Simulation summary

- Al₃VO₆ [R3̄, No. 148]: PBE formation energy -2.78 eV per atom
- CsGeI2Cl [Cm]: HSEsol formation energy -1.07 eV per atom
- K₃Fe₂Cl₉ [R3m, No. 160]: r2SCAN+U+rVV10 formation energy -1.61 eV per atom
- KAu₃S₂ [R3̄m, No. 166]: HSEsol formation energy -0.46 eV per atom
- CrV₃Se₃S [P1, No. 1]: r2SCAN formation energy -1.00 eV per atom
- Cs₂ZnSiTe₄ [C2, No. 5]: r2SCAN formation energy -0.79 eV per atom
- Mn3CrO6 [Ia-3]: HSE06 formation energy -2.04 eV per atom
- YNi₁₂ [I4/mmm, No. 139]: PBE formation energy -0.12 eV per atom
- Na2Fe(SO4)2·2H2O [P-1]: r2SCAN formation energy -1.53 eV per atom
- Mg3Ir(CN)3 [P63/m]: LDA formation energy -0.19 eV per atom
- iron dioxide [R3̄, No. 148]: r2SCAN+U formation energy -1.13 eV per atom
- Mn3SiC [Cmcm]: r2SCAN formation energy -0.23 eV per atom
- Be₂₄B₄C₁₁ [Imm2, No. 44]: r2SCAN+rVV10 formation energy -0.23 eV per atom
- CeMoO3 [Pnma]: r2SCAN+U formation energy -2.94 eV per atom
- Co₃IrS₈ [R3̄, No. 148]: r2SCAN formation energy -0.48 eV per atom
- Sr₂Lu₂Hg₃O₈ [R3̄m, No. 166]: r2SCAN formation energy -2.31 eV per atom
- LiNiAl₂ [Fm3̄m, No. 225]: r2SCAN formation energy -0.48 eV per atom
- ScSI [Pmmn, No. 59]: PBE formation energy -1.66 eV per atom
- Mg4SiTe6 [Cc]: r2SCANh formation energy -0.81 eV per atom
- Ba₂Mn₃AsP₃ [Imm2, No. 44]: r2SCAN formation energy -1.03 eV per atom
- LaPd3O4 [Pm-3n]: r2SCAN formation energy -1.54 eV per atom
- strontium tantalum oxynitride [P1̄, No. 2]: HSE06 formation energy -2.42 eV per atom
- SiBN₂ [P2₁/c, No. 14]: r2SCAN formation energy -1.12 eV per atom
- Th₂Ru₃Ir₃B₄ [Imm2, No. 44]: BEEF-vdW formation energy -0.64 eV per atom
- IrTe₆Cl₃ [R3̄c, No. 167]: r2SCAN+rVV10 formation energy -0.46 eV per atom
- BiNi₃O₆ [C2/m, No. 12]: r2SCAN+rVV10 formation energy -1.10 eV per atom
- K₂WMoO₆ [C2/m, No. 12]: r2SCAN+U formation energy -2.22 eV per atom
- Hf₃Ti₂Si₃ [P6₃/mcm, No. 193]: r2SCAN formation energy -0.87 eV per atom
- BiCuIn₂Te₂ [I4̄m2, No. 119]: HSE06 formation energy -0.29 eV per atom
- germanium nitride [I4̄3d, No. 220]: r2SCAN formation energy -0.11 eV per atom; vs observed: Ge3N4 (phase not stated): formation enthalpy -61.9 kJ/mol (298 K)
- rhombohedral perovskite potassium niobate: r2SCAN formation energy -2.78 eV per atom; vs observed: KNbO3 (orthorhombic perovskite, Amm2): formation enthalpy -2.769 eV/atom (powder, 298 K, oxide melt solution calorimetry with thermochemical cycle)
- GaF₃·2H₂O [C2/m, No. 12]: r2SCAN+rVV10 formation energy -1.83 eV per atom